LDA gives a 2D sheet of Sb2Se2Te (space group R3m) (3 layers thick) (remark: doubtful) an IP of 4.62 eV. LAK gives InTe (space group I4/mcm) a calculated energy of the lowest unoccupied state relative to the highest occupied state of 0.000 eV. LDA gives a 2D sheet of ordered BiSbS1.5Te1.5 (space group Cm) (layer count 1) an IP of 5.42 eV. LDA predicts that the (010) In2SbBi surface (space group P21/m) (7.2 Å slab) (remark: doubtful: it includes the strain energy of another functional's geometry) has a specific surface energy of 0.56 J/m². RPBE predicts that NiO (space group Fm-3m) (remark: not the ground state) has a density of electronic states g(E) within roughly 0.2 eV on either side of the Fermi level of 0.403 states/eV per atom, a Fermi velocity averaged over the Fermi surface of 2.586 10⁵ m/s, a spin polarization P close to the Fermi level of 15.69 % and a largest on-site spin moment of 1.543 Bohr magnetons. In the lab, it shows an ordered moment of 1.9 μB (rhombohedrally distorted rocksalt, antiferromagnetic, for Ni, 7.7 K, neutron powder diffraction). HSE06@PBE gives the (010) SnSrS3 surface (space group Pnma) (3.9 Å slab) a calculated band-gap energy of 3.73 eV. PET-OMat-S (machine-learned potential) gives the (11-20) ordered Sc0.5Al0.5N surface (space group R-3m) (6.1 Å slab) a specific surface energy of 2.29 J/m². PBE predicts that the (001) surface of Au (space group Fm-3m) (12.2 Å film) has a density of electronic states g(E) within roughly 0.2 eV on either side of the Fermi level of 0.274 states/eV per atom. PBEsol predicts that the (001) surface of monoclinic ZrO2 (space group P21/c) (7.8 Å film) has an IP of 7.16 eV. LDA predicts that a 2D sheet of Bi2SSeTe (remark: doubtful) has an electron affinity of 5.20 eV. PBEsol predicts that the (100) facet of TiO2(B) (17.6 Å slab) has an IP of 7.49 eV. In the lab, TiO2 (anatase, I41/amd) shows an ionisation energy of 7.3 eV (valence band maximum relative to vacuum). HSE06@PBE predicts that a Bi(Ga)^0 center (site 1 of 2) in Ga2BiLaO6 (space group R3) (30-atom simulation cell) has a calculated largest spacing between adjacent energy levels near the Fermi level of 3.263 eV and a calculated energy of the lowest unoccupied state relative to the highest occupied state of 3.263 eV. revPBE predicts that the (100) surface of Hg5Se2Te3 (space group C2) (10.3 Å film) (remark: doubtful: the cells may differ in a second way, such as a distortion that only some of them made, so their differences needn't come from the stated change) has an electron affinity of 4.03 eV. PBE gives CdMnO2 (space group Cm) a calculated band-gap energy of 0.00 eV. PBEsol gives an In(Bi) center (site 1 of 2) in BiPtSb (space group R3) (with 12.5% indium) a density of electronic states g(E) within roughly 0.4 eV on either side of the Fermi level of 0.357 states/eV per atom. PET-OMAD-S+D3(BJ) (machine-learned potential) gives a La(Hf) center in SnHfS2Se2 (space group Pm) (1-in-4 replacement) a substitution energy of 0.42 eV. LDA predicts that KScO2 (space group R-3m) has a mean atomic volume of 12.9 Å³/atom. r2SCAN gives Al2Sc2InYN6 (space group C2) (remark: doubtful: it includes the strain energy of another functional's geometry) an enthalpy of mixing ΔH_mix from the Imm2 end members YScAlN3 and InScAlN3 of -10.77 meV per atom. LDA gives a 2D sheet of ordered WS1.5Se0.5 (space group Cm) (layer count 1) an orientationally averaged effective hole mass (harmonic average) of 0.447 mₑ. PBE predicts that TiMgO3 (space group R32) has an orientationally averaged effective hole mass (harmonic average) of 1.125 mₑ. PBEsol gives AgNi3 (space group Pm-3m) a net magnetization of 0.37 μB/atom. r2SCAN+D3(BJ) predicts that Nb2CuLi5S8 (space group P-4m2) (widely separated impurity pair) has a pair interaction energy E_int (negative values indicate attraction) of 0.094 eV. LDA predicts that a Mn(Fe) center in filled skutterudite Fe4LaP12 (with 12.5% manganese) has a density of electronic states g(E) within roughly 0.4 eV on either side of the Fermi level of 0.315 states/eV per atom, a spin polarization P close to the Fermi level of -38.45 %, a net spin magnetisation per cell of 2.438 Bohr magnetons and a largest on-site spin moment of 2.375 Bohr magnetons. PBEsol gives a Cd(i)^0 center in CdPd5As (space group P4/mmm) (28-atom supercell, referenced to the pure elements) (remark: doubtful: it includes the strain energy of another functional's geometry) a defect formation energy of 0.36 eV.